Computed values

At the HSE06 level, InBiK₂S₄ (No. 13) shows a theoretical smallest valence-to-conduction band separation at the same k-point of 3.03 eV and a theoretical band gap in the presence of spin-orbit coupling of 2.15 eV.
At the HSE06 level, Sn₂ZnO₅ (No. 63) shows a theoretical smallest valence-to-conduction band separation at the same k-point of 3.04 eV, a ρ of 6.10 g/cm3 and a decomposition energy ΔE_d (compound minus competing phases) of 72 meV per atom.
Experiment gives CdCl2 (R-3m) a band gap of 6.4 eV (single crystal, near-normal-incidence reflectance) and a density of 4.05 g/cm³ (298 K). At the r2SCAN0 level, cadmium dichloride (No. 166) shows a theoretical smallest valence-to-conduction band separation at the same k-point of 6.27 eV and a ρ of 3.87 g/cm3.
At the HSE06 level, Li₂WO₄·H₂O (No. 33) shows a theoretical smallest valence-to-conduction band separation at the same k-point of 6.70 eV and a theoretical band gap in the presence of spin-orbit coupling of 6.63 eV.